Task: estimate the GGA-PBEsol result for RhYPO (100) (P4/nmm, No. 129) (5.9 Å slab).
Answer: density of states within about 0.2 eV of the Fermi level 0.526 states/eV per atom

Q: What does HSE give for Cu2Y2O5 (010) (C2/m, No. 12) (7.8 Å slab)?
A: The calculated band gap is 0.48 eV.

Q: What does r²SCAN give for a neutral scandium monovacancy (6-fold site) in CuSc5S8 (F-43m, No. 216) (28 atoms/cell)?
A: The mean outward shift of the defect site's first shell of neighbours is 0.082 Å and the largest shift of a host atom is 0.171 Å.

In experiments on Cr2ReO6 (P42/mnm), the ordered moment is 1.63 μB (for Cr, 2 K, neutron powder diffraction).
Q: What does HSE give for Cr2ReO6 (P42/mnm, No. 136)?
A: The largest spin moment on one atom is 2.603 μB.

Q: What does HSE give for the (001) surface of GdVO4 (I41/a) (5.6 Å film)?
A: The calculated band gap is 4.75 eV.

Task: estimate the GGA-PBEsol result for CoPd2K2S4 (110) (Fmmm, No. 69) (10.5 Å slab).
Answer: work function 4.08 eV

Task: estimate the GGA-PBEsol result for CrFrSe2 (R-3m, No. 166).
Answer: energy of formation -0.69 eV per atom

Task: estimate the GGA-PBEsol result for the (11-20) surface of Cr2ZnC (R-3m) (7.0 Å film).
Answer: density of states within about 0.2 eV of the Fermi level 0.847 states/eV per atom, spin polarisation near the Fermi level 25.60 % and largest spin moment on one atom 2.313 μB

Q: What does r2SCAN+D3(BJ)-ATM give for a neutral aluminum monovacancy in AlGaS2Se (Cm, No. 8) (30 atoms/cell)?
A: The largest spin moment on one atom is 0.142 μB.

Task: estimate the GGA-PBEsol result for Nb4MoNi (P4/mmm).
Answer: density of states within about 0.4 eV of the Fermi level 0.994 states/eV per atom, shear modulus (Hill average) 54.48 GPa, Young's modulus (Hill average) 150.1 GPa, elastic constant C11 293.9 GPa, elastic constant C12 189.7 GPa and elastic constant C13 151.2 GPa

Q: What does DFT-LDA give for Mo4Ti (0001) (R-3m, No. 166) (13.6 Å slab) (remark: doubtful: it includes the strain energy of another functional's geometry)?
A: The surface energy is 3.31 J/m².

Q: What does r2SCAN+rVV10 give for Sn4AuNi2 (10-11) (R-3m, No. 166) (3.6 Å slab)?
A: The surface energy is 0.99 J/m².

Task: estimate the r²SCAN result for PdCoSi (100) (P4/nmm, No. 129) (14.0 Å slab).
Answer: mean distance to the nearest neighbour 2.293 Å, distance between the film's outermost nuclei 12.59 Å and shortest distance between two atoms 2.214 Å

Task: estimate the r²SCAN result for a neutral ruthenium monovacancy in Ga4Pt3RuY2 (P-4m2, No. 115) (40 atoms/cell).
Answer: density of states within about 0.4 eV of the Fermi level 0.467 states/eV per atom

Task: estimate the HISS result for Cu9Ca2Sr (100) (C2/m, No. 12) (8.4 Å slab) (remark: doubtful: the k-mesh, or the interpolation on it, may be too coarse).
Answer: density of states within about 0.2 eV of the Fermi level 0.279 states/eV per atom

Task: estimate the GGA-PBEsol result for a neutral O vacancy in Sc3SnO (Pm-3m) (35-atom cell, from the pure elements).
Answer: defect formation energy 5.88 eV

As measured, Co2Ti (Fd-3m) has a volume of 12.55 Å³/atom (diffraction).
Task: estimate the MACE-MPA-0 (machine-learned potential) result for Co2Ti (Pnma, No. 62).
Answer: volume 12.2 Å³ per atom

Task: estimate the GGA-PBEsol result for chromium replacing indium (11-fold site) in In3Ni2 (P-3m1, No. 164) (1 out of 18).
Answer: substitution energy 1.51 eV

Q: What does r²SCAN give for Cu2PdHf2 (100) (P4/mbm, No. 127) (3.4 Å slab)?
A: The work function is 4.01 eV.

Q: What does AM05 give for platinum replacing silver (4-fold site) in Ag2SiS3 (P21/c, No. 14) (dopant: Pt, 12.5%)?
A: The calculated gap between filled and empty levels is 0.135 eV.

Task: estimate the GGA-PBEsol result for Rh2CsAs2 (101) (I4/mmm, No. 139) (7.7 Å slab).
Answer: density of states within about 0.2 eV of the Fermi level 0.753 states/eV per atom

Q: What does r2SCAN+SOC give for a neutral boron interstitial in Ti2TaC2Si (P-3m1, No. 164) (48-atom simulation cell, with respect to the elemental phases) (remark: doubtful: it includes the strain energy of another functional's geometry)?
A: The defect formation energy is 0.93 eV.

Task: estimate the GGA-PBEsol result for Sn substituting for As in Na3AlAs2 (Ibam) (1 in 16).
Answer: net spin moment of the cell 1 μB and largest spin moment on one atom 0.208 μB

Task: estimate the HISS result for a neutral Cu vacancy (site 3 of 4) in Cu6InSi (Pmm2) (32-atom cell).
Answer: density of states within about 0.4 eV of the Fermi level 0.228 states/eV per atom